Simulation summary

formula  symmetry  case  functional  remark  highest-frequency Γ mode without LO–TO splitting [1/cm]  measured
hcp Fe  P6₃/mmc, No. 194  -  BLYP  doubtful; without LO-TO splitting  366  -
rock-salt GaAs  Fm3̄m, No. 225  -  rSCAN  without LO-TO splitting  110  GaAs (F-43m): highest zone-centre phonon = 267.5 cm⁻¹ (zone-centre TO phonon)
PtSeTe  P3m1, No. 156  at 1 GPa  PBE+D3(BJ)  without LO-TO splitting  191  -
GeBiGa3Te7  P3m1  -  rVV10  without LO-TO splitting  161  -
ordered PbSe₀.₅Te₀.₅  R3̄m, No. 166  -0.5% biaxial strain in the (0001) plane  r2SCAN  without LO-TO splitting  125  -
Te-I  -  -1.5% uniaxial strain along [1-100]  LDA  without LO-TO splitting  124  unstrained Te (hexagonal (trigonal) tellurium, P3121): highest zone-centre phonon = 141.1 cm⁻¹ (Raman)
Ti₃CN₂  P3̄m1, No. 164  -  GFN1-xTB (tight binding)  without LO-TO splitting  500  -
ordered Hf₀.₂₅Zr₀.₇₅N  Pm3̄m, No. 221  -  PBEsol  without LO-TO splitting  510  -